r²SCAN predicts that Na2O3U (No. 12) (remark: doubtful) has a lowest optical phonon at the zone centre (negative if imaginary) of 74.17 cm⁻¹.

PET-OMat-S (machine-learned potential) predicts that AsPdRu (No. 216) has a lowest optical phonon at the zone centre (negative if imaginary) of 200.1 cm⁻¹.

MACE-MPA-0 (machine-learned potential) gives O3RuYb (No. 62) a lowest optical phonon at the zone centre (negative if imaginary) of 52.71 cm⁻¹.

rVV10 predicts that C8H4N2S2 (No. 14) (4 GPa) has a lowest optical phonon at the zone centre (negative if imaginary) of 50.27 cm⁻¹.

rVV10 gives C28H24N2O4S4 (No. 2) (1 GPa) (remark: doubtful: the cell isn't fully relaxed) a lowest optical phonon at the zone centre (negative if imaginary) of 52.88 cm⁻¹.

MACE-MPA-0 (machine-learned potential) gives Cd5OS4 (I-4m2) a lowest optical phonon at the zone centre (negative if imaginary) of 35.38 cm⁻¹.

MACE-MPA-0 (machine-learned potential) gives CuMn7N2 (No. 123) a lowest optical phonon at the zone centre (negative if imaginary) of 111.2 cm⁻¹.

r²SCAN gives B2Co3In2 (No. 65) (remark: doubtful) a lowest optical phonon at the zone centre (negative if imaginary) of 48.22 cm⁻¹.

LDA predicts that AsCdInTe (No. 160) has a lowest optical phonon at the zone centre (negative if imaginary) of 32.52 cm⁻¹.

HSE06 gives Ti2GaC (R3m) a lowest optical phonon at the zone centre (negative if imaginary) of 118.1 cm⁻¹.

PET-MAD-S 1.6 (machine-learned potential) predicts that Ag2SnTe3 (No. 36) has a lowest optical phonon at the zone centre (negative if imaginary) of 22.51 cm⁻¹.

MACE-MPA-0 (machine-learned potential) predicts that Co3Ag7 (C2/m) has a lowest optical phonon at the zone centre (negative if imaginary) of 58.97 cm⁻¹.

PBEsol predicts that Ge2LaNiRu (No. 119) has a lowest optical phonon at the zone centre (negative if imaginary) of 122.9 cm⁻¹.

PET-OMat-S (machine-learned potential) gives Cu3Ni2Pd2Re (No. 99) a lowest optical phonon at the zone centre (negative if imaginary) of 104.9 cm⁻¹.

SevenNet-0 (machine-learned potential) gives AlAs2Bi5In6 (No. 8) a lowest optical phonon at the zone centre (negative if imaginary) of 26.25 cm⁻¹.

PBEsol gives Ag2In5 (No. 12) a lowest optical phonon at the zone centre (negative if imaginary) of 16.58 cm⁻¹.

PET-OMat-S (machine-learned potential) gives AlCuRu2 (No. 123) a lowest optical phonon at the zone centre (negative if imaginary) of 13.63 cm⁻¹.

SevenNet-0 (machine-learned potential) gives Au2Sc3Zn4 (No. 12) a lowest optical phonon at the zone centre (negative if imaginary) of 30.71 cm⁻¹.

PBEsol gives a sheet of MgCl2 (-0.5% biaxial strain in its plane) a lowest optical phonon at the zone centre (negative if imaginary) of 155.9 cm⁻¹.

vdW-DF gives copper selenophosphate (Cu3PSe4) (No. 121) a lowest optical phonon at the zone centre (negative if imaginary) of 36.27 cm⁻¹.

PET-OMat-S (machine-learned potential) gives Si2VZr2 (No. 127) a lowest optical phonon at the zone centre (negative if imaginary) of 95.43 cm⁻¹.

PBEsol gives barium tetragermanate (BaGe4O9) (No. 150) (+1.6% (11-20) biaxial strain, out-of-plane dimension fixed) a lowest optical phonon at the zone centre (negative if imaginary) of 43.57 cm⁻¹, a mean electronic relative permittivity of 3.528 and a long-wavelength refractive index (mean over directions) of 1.878. Experimentally, unstrained BaGe4O9 (P321) has a refractive index of 1.783 (at 589 nm, along c, polarizing microscope).

PBEsol gives Cu7Pt5 (No. 65) a lowest optical phonon at the zone centre (negative if imaginary) of 50.89 cm⁻¹.

rVV10 gives C4H6I2N2Zn (No. 63) (0.5 GPa) a lowest optical phonon at the zone centre (negative if imaginary) of -182.8 cm⁻¹.